According to hybrid DFT (HSE06), an indium substitutional on calcium (In$_\text{Ca}$) (site 1 of 2) in Ca$_{2}$ZnTeO$_{6}$ (space group R3, No. 146) (1 in 6) has a theoretical maximum bandgap in the neighbourhood of the Fermi energy of 2.597 eV and a theoretical E$_{gap}$ (HOMO-LUMO) of 0.000 eV.
At the LAK level, a neutral H interstitial in LiBa4Ta3O12 (space group Im-3m) (40-atom cell) shows a theoretical maximum bandgap in the neighbourhood of the Fermi energy of 3.541 eV and a theoretical E$_{gap}$ (HOMO-LUMO) of 0.000 eV.
According to HSEsol, a cadmium substitutional on zinc (Cd$_\text{Zn}$) in Mg$_{2}$ZnO$_{3}$ (space group P4/mmm, No. 123) (1 in 8) has a theoretical maximum bandgap in the neighbourhood of the Fermi energy of 3.316 eV and a theoretical E$_{gap}$ (HOMO-LUMO) of 3.316 eV.
At the RS-DDH level, Ag2SiTe3 (space group P21/c) shows a theoretical maximum bandgap in the neighbourhood of the Fermi energy of 0.803 eV and a theoretical E$_{gap}$ (HOMO-LUMO) of 0.803 eV.
According to DFT (r2SCAN), Pb substituting for In in RbInAs (space group C2/m) (1 in 12) has a theoretical maximum bandgap in the neighbourhood of the Fermi energy of 0.243 eV and a theoretical E$_{gap}$ (HOMO-LUMO) of 0.000 eV.
At the hybrid DFT (HSE06) level, In6AlSb7 (space group Imm2) shows a theoretical maximum bandgap in the neighbourhood of the Fermi energy of 0.499 eV and a theoretical E$_{gap}$ (HOMO-LUMO) of 0.499 eV.
At the DFT (r2SCAN) level, an oxygen substitutional on fluorine (O$_\text{F}$) (site 1 of 3) in NiBF$_{5}$ (space group C2/c, No. 15) (1 in 20) (remark: not the ground state) shows a theoretical maximum bandgap in the neighbourhood of the Fermi energy of 1.432 eV and a theoretical E$_{gap}$ (HOMO-LUMO) of 1.432 eV.
According to HSE06+SOC, a bismuth substitutional on indium (Bi$_\text{In}$) in wurtzite indium arsenide (space group P6$_{3}$mc, No. 186) (1 in 18) has a theoretical maximum bandgap in the neighbourhood of the Fermi energy of 0.241 eV, a theoretical E$_{gap}$ (HOMO-LUMO) of 0.241 eV and a maximum atom-resolved spin moment of 0.000 μB. Measurements on InAs (wurtzite, P63mc) find a band gap of 0.44 eV (nanostructure, 300 K, polarized photocurrent spectroscopy).
At the HSEsol level, Lu$_{2}$Si$_{2}$O$_{7}$ (lutetium pyrosilicate) (space group P4$_{1}$2$_{1}$2, No. 92) shows a theoretical maximum bandgap in the neighbourhood of the Fermi energy of 6.859 eV and a theoretical E$_{gap}$ (HOMO-LUMO) of 6.859 eV. Measurements on Lu2Si2O7 (C2/m) find an optical gap of 7.15 eV (10 K, exciton peak in synchrotron VUV luminescence excitation).
According to hybrid DFT (HSE06), a neutral vacancy on the tellurium sublattice (V$_\text{Te}$) (site 4 of 8) in CdZn$_{7}$Te$_{8}$ (space group P3m1, No. 156) (48-atom cell) has a theoretical maximum bandgap in the neighbourhood of the Fermi energy of 1.930 eV and a theoretical E$_{gap}$ (HOMO-LUMO) of 1.930 eV.
At the hybrid DFT (HSE06) level, a neutral copper interstitial (Cu$_\text{i}$) in HfSn$_{2}$Pt$_{2}$S$_{10}$ (space group P3m1, No. 156) (45-atom cell) shows a theoretical maximum bandgap in the neighbourhood of the Fermi energy of 0.476 eV and a theoretical E$_{gap}$ (HOMO-LUMO) of 0.000 eV.
According to BLYP, Cd$_{4}$Zn$_{2}$Se$_{5}$Te (space group Cm, No. 8) has a theoretical maximum bandgap in the neighbourhood of the Fermi energy of 0.575 eV and a theoretical E$_{gap}$ (HOMO-LUMO) of 0.575 eV.